Computed values

## ThCo2Sn2 (P4/nmm)
SevenNet-l3i5 (machine-learned potential) results
formation energy: -0.36 eV per atom

## half-Heusler TiNiSi
PBEsol results
formation energy: -0.81 eV per atom

## CaWO4 (calcium tungstate) (I41/amd)
r2SCAN results
formation energy: -2.82 eV per atom
observed: CaWO4 (tetragonal, I41/a): formation enthalpy = -1641 kJ/mol

## MgReN2 (P63/mmc)
r2SCAN results
formation energy: -0.45 eV per atom

## ordered InP0.25Sb0.75 (Amm2)
vdW-DF-cx results
formation energy: -0.06 eV per atom

## CoNiAsP (Pmm2)
PBEsol results
formation energy: -0.41 eV per atom

## Mg2Zn2SiGeS8 (C2/m)
r2SCAN results
formation energy: -0.82 eV per atom

## TaW2Mo2 (Fmm2)
PBE results
formation energy: -0.05 eV per atom

## GeCu2O4 (I-42m)
PBE results
formation energy: -0.87 eV per atom

## fluorite-type PtGa2
PBE results
remark: doubtful: it includes the strain energy of another functional's geometry
formation energy: -0.56 eV per atom

## TaNb2Si6 (C222)
PET-OMat-S (machine-learned potential) results
formation energy: -0.52 eV per atom

## WMo2 (Fmmm)
SevenNet-0 (machine-learned potential) results
formation energy: -0.02 eV per atom

## CaFe2PAs (I4mm)
SevenNet-l3i5 (machine-learned potential) results
formation energy: -0.74 eV per atom

## hawleyite (cadmium sulphide)
PBEsol results
formation energy: -0.64 eV per atom
observed: formation enthalpy = -0.7651 eV/atom (powder, 298 K, oxide melt drop solution calorimetry)

## ordered AuAl1.25Ga0.75 (P-43m)
SevenNet-l3i5 (machine-learned potential) results
formation energy: -0.36 eV per atom

## CdFeBr4 (C2/m)
r2SCAN+rVV10 results
remark: doubtful: it includes the strain energy of another functional's geometry
formation energy: -1.06 eV per atom

## ZrCS (C2/m)
PBE results
formation energy: -0.56 eV per atom

## Cd5ZnP2BiAs (Amm2)
PBEsol results
formation energy: 0.08 eV per atom

## HfZr2SnSe8 (C2/m), 2D sheet, 1 layer
PET-MAD-S 1.6 (machine-learned potential) results
remark: doubtful: it includes the strain energy of another functional's geometry
formation energy: -1.24 eV per atom

## PtPdGe2 (Pmc21)
PET-OMAD-S (machine-learned potential) results
formation energy: -0.52 eV per atom

## Sr5Ta2Nb2O15 (P-3m1)
PBE results
remark: doubtful: it includes the strain energy of another functional's geometry
formation energy: -2.94 eV per atom

## Cu2WS2Se2 (P2)
PBE+D3(BJ) results
formation energy: -0.34 eV per atom

## Cs2PbSnI6 (P4/mmm)
PBEsol results
formation energy: -1.16 eV per atom

## ordered InSe0.5S0.5 (Pmn21)
PBEsol results
formation energy: -0.50 eV per atom

## SnPb3Ge2Si2 (Fmm2)
PET-OMAD-S (machine-learned potential) results
remark: doubtful: it relaxed to a cell whose proportions differ from the given one's by over 8%
formation energy: 0.26 eV per atom

## HfZrTi2N4 (I4/mmm)
SevenNet-l3i5 (machine-learned potential) results
formation energy: -1.71 eV per atom

## In3PAsSb (Cm)
PBE results
formation energy: -0.19 eV per atom

## MoAsF (R3m), sheet, 1 layer
LDA results
formation energy: -0.96 eV per atom

## MoP2 (molybdenum diphosphide) (Cmc21)
MACE-MPA-0 (machine-learned potential) results
formation energy: -0.54 eV per atom

## Rh2O3(II)-type indium(III) oxide
PBE+D3(BJ) results
remark: doubtful: it includes the strain energy of another functional's geometry
formation energy: -1.60 eV per atom
observed: In2O3 (C-M2O3 type, Ia-3): formation enthalpy = -926 kJ/mol (298 K)

## KRbWCl6 (F-43m)
r2SCAN results
formation energy: -1.54 eV per atom

## SrCaTiSnO6 (Pmmm)
PBEsol results
remark: doubtful: it includes the strain energy of another functional's geometry
formation energy: -2.70 eV per atom